First-principles data

GaAl2As3 in Cm
functional: GFN1-xTB (tight binding)
energy per atom referenced to the Cm-ordered phase with 39% unlike pairs: -5.968 meV per atom

Mo2W in P-3m1, uniaxially strained by +1.2% along [0001]
functional: PET-OMAD-S (machine-learned potential)
remark: without LO-TO splitting
maximum zone-center phonon frequency (no LO-TO splitting): 233 cm⁻¹

NiTiGe half-Heusler
functional: DFT-PBEsol
remark: without LO-TO splitting
maximum zone-center phonon frequency (no LO-TO splitting): 289 cm⁻¹

LiNaSe2 in P-3m1
functional: LAK
electron band mass: 0.37 m_e

TiCrSiN in R3m, biaxial ε∥ = -2%, (0001) plane
functional: DFT-PBEsol
εzz (z normal to the (0001) plane): 1.728 %

ZrHfSrBaO6 in R-3m
functional: DFT-PBEsol
remark: doubtful
directionally averaged hole effective mass (harmonic mean): 1.189 m_e

AlAgCo in I4mm, uniaxially strained by -0.8% along [001]
functional: DFT-r2SCAN
remark: doubtful
electronic density of states near the Fermi level (within about 0.2 eV): 0.445 states/eV per atom

Zr3HfO8 in P-4m2, biaxially strained by -4.5% in the (001) plane, cell otherwise fixed
functional: PET-OMAD-S (machine-learned potential)
strain energy per atom: 90.17 meV per atom
average in-plane stress (tensile positive): -32.42 GPa

hcp Hf
functional: DFT-PBE
average volume per atom: 22.4 A^3/atom
experimental value: volume 22.38 Å³/atom (diffraction)

CuPt-ordered GaAlAs2 in R3m
functional: DFT-PBE
remark: without LO-TO splitting
maximum zone-center phonon frequency (no LO-TO splitting): 348 cm⁻¹

PdCo in P-6m2
functional: DFT-PBEsol
remark: without LO-TO splitting
maximum zone-center phonon frequency (no LO-TO splitting): 267 cm⁻¹

Sc2F3Br3 in R3
functional: SevenNet-0+D3(BJ) (machine-learned potential)
bulk modulus: 23 GPa

MoTe2, sheet
functional: DFT-PBE
lowest q = 0 optical phonon frequency ν_opt (minus sign if imaginary): 114.0 cm⁻¹

GaSbP6 in R3m, biaxial ε∥ = -1%, (0001) plane
functional: DFT (LDA)
electronic density of states near the Fermi level (within about 0.2 eV): 0.206 states/eV per atom

YTe in P-6m2
functional: DFT-PBEsol
calculated energy band gap: 0.00 eV
experimental value: YTe (Fm-3m): band gap 0 eV (a metal, no gap)

Ti4C3 in R3m, uniaxially strained by +1% along [0001]
functional: MACE-MPA-0 (machine-learned potential)
strain energy per atom: 0.924 meV per atom
uniaxial stress σ (positive in tension): 2.510 GPa

Sn3Cd3Ba2Li2 in Cm, biaxial ε∥ = -1.5%, (100) plane
functional: PET-OMAD-S (machine-learned potential)
strain energy per atom: 1.614 meV per atom
average in-plane stress (tensile positive): -0.697 GPa

TiSiP2O in Cc
functional: DFT-PBE
remark: doubtful: it includes the strain energy of another functional's geometry
E_f: -0.94 eV per atom

VSe2, sheet
functional: revPBE
remark: doubtful
workfunction: 5.23 eV

orthorhombic Cu2GeSe3 in Imm2, +1% biaxial strain in the (001) plane, other dimensions held
functional: WC
electronic density of states near the Fermi level (within about 0.2 eV): 0.165 states/eV per atom

Ti4S4Se3Te in P3m1
functional: DFT (LDA)
remark: doubtful: it includes the strain energy of another functional's geometry
E_f: -1.17 eV per atom

TiSi2TaC4 in P3m1, +1.5% uniaxial strain along [0001]
functional: MACE-MPA-0 (machine-learned potential)
strain energy per atom: 2.566 meV per atom
uniaxial stress σ (positive in tension): 4.496 GPa

AuCuSn2 in P3m1, -2.4% biaxial strain in the (0001) plane
functional: CHGNet 0.3.0 (machine-learned potential)
average volume per atom: 21.2 A^3/atom

AlZr4N3 in P63/mmc
functional: MACE-MPA-0 (machine-learned potential)
remark: without LO-TO splitting
maximum zone-center phonon frequency (no LO-TO splitting): 504 cm⁻¹

B2 ScAg in Pm-3m
functional: DFT-PBEsol
average volume per atom: 19.4 A^3/atom
experimental value: volume 19.86 Å³/atom (diffraction)

GaAl3P4 in Cm, uniaxially strained by +3.6% along [010]
functional: DFT-PBEsol
longest center-to-vertex distance in the Al coordination polyhedron: 2.391 Å
mean transverse normal strain: -0.937 %

Pb3Ge5 in Pm
functional: MS2
average volume per atom: 28.0 A^3/atom

Ru2TaTi in Fm-3m
functional: PET-MAD-S 1.6 (machine-learned potential)
average volume per atom: 15.3 A^3/atom

HfTe2 in P-3m1, biaxial ε∥ = -1%, (0001) plane
functional: PBE+D3(BJ)
εzz (z normal to the (0001) plane): 0.488 %

Zn2MgCdTe4 in Pmm2, uniaxially strained by +3% along [010]
functional: HSE06@PBE
calculated energy band gap: 1.75 eV

Mg2SiO4 in Fd-3m
functional: DFT-PBEsol
remark: doubtful
directionally averaged hole effective mass (harmonic mean): 7.569 m_e

Ga4Se3S, sheet, biaxial in-plane strain ε = -1%
functional: SCAN
ionization potential: 6.26 eV